First-principles data

crystal; symmetry; case; theory; result; measured
Al5Ga2P6As; R3m; -; GGA-PBEsol; volume 20.7 Å³ per atom; -
2H-niobium(IV) sulfide; -; -; LDA; formation energy -1.25 eV per atom; NbS2 (phase not stated): formation enthalpy = -356 kJ/mol (298.15 K)
L10 AuCu; P4/mmm; under biaxial strain of -3% in the (100) plane; EAM (force field); volume 13.9 Å³ per atom; unstrained AuCu (P4/mmm): volume = 14.39 Å³/atom (diffraction)
Cd5Zn2Te7; R3m; -; r²SCAN; formation energy -0.55 eV per atom; -